[HSE06+D3(BJ)] w-AlN, at 6 GPa: calculated band gap E_g = 5.80 eV; vs expt.: AlN (wurtzite, P63mc) at ambient pressure: band gap 6.02 eV (298 K)
[GGA-PBEsol] platinum telluride PtTe in P42/mmc: Debye temperature from elastic constants = 140.3 K
[r²SCAN] calcium ruthenium phosphide CaRu2P2 in I4/mmm: ρ × λ parallel to the c axis = 14.39 10⁻¹⁶ Ω m²
[GGA-PBE] rock-salt BrLi in Fm-3m, at 5 GPa: ν_H = 0.259, polycrystalline longitudinal elastic wave velocity v_l = 4.528 km s⁻¹, polycrystalline shear wave velocity = 2.583 km s⁻¹, Debye temperature from elastic constants = 325.2 K; vs expt.: BrLi (Fm-3m) at ambient pressure: Poisson's ratio 0.256 (298 K, isotropic value quoted from compiled elastic data), Debye temperature 340 K (from measurements near half the Debye temperature); BrLi (NaCl structure, Fm-3m) at ambient pressure: longitudinal speed of sound 3.622 km/s (polycrystal, derived from elastic constants and density, VRH average); BrLi (rock salt, Fm-3m) at ambient pressure: transverse speed of sound 2.059 km/s (300 K, Hill average of single-crystal elastic constants, ultrasonic pulse)
[GGA-PBEsol] titanium tungsten carbide TiWC in P3m1: elastic constant C13 = 134.2 GPa, elastic constant C33 = 485.4 GPa, elastic constant C44 = 103.2 GPa, directionally averaged bare plasma frequency = 1.719 eV, basal-plane Drude plasma energy ħω_p = 1.605 eV, Drude plasma energy ħω_p along the c axis = 1.928 eV
[RPBE] LuAuGe in P63mc, at 8 GPa (remark: doubtful): density of states within about 0.2 eV of the Fermi energy = 0.135 states/eV per atom
[r²SCAN] scandium carbide ScC2 in P6/mmm, on the lattice of ScB2: mean nearest-neighbour distance = 2.053 Å, mean C-site bond distance (CN = 3) = 1.815 Å
[r²SCAN] Li8SSe3 in Pm-3m: energy of mixing ΔE_mix (reference states: Li2S and Li2Se, both in space group Fm-3m) = 4.747 meV atom⁻¹
[GGA-PBEsol] magnesium telluride MgTe in F-43m: mass density = 3.781 g/cm3, mean nearest-neighbour distance = 2.788 Å, cell length a = 6.438 Å, mean Mg-site bond distance (CN = 4) = 2.788 Å; vs expt.: a = 6.42 Å (zincblende); MgTe (phase not stated): density 3.86 g/cm³ (hexagonal)
[PET-OMAD-S (machine-learned potential)] C2SiTa in P-4m2: formation energy from the elements = 0.03 eV atom⁻¹
[WC] wurtzite BP, at 3 GPa: calculated band gap E_g = 0.80 eV; vs expt.: BP (adamantine, F-43m) at ambient pressure: band gap 2.0 eV (300 K)
[GFN1-xTB (tight binding)] InAlPAs in P3m1, +2.4% biaxial strain in the (0001) plane, other dimensions held: elastic strain energy = 12.11 meV atom⁻¹, average of the two in-plane principal stresses (tension taken as positive) = 3.241 GPa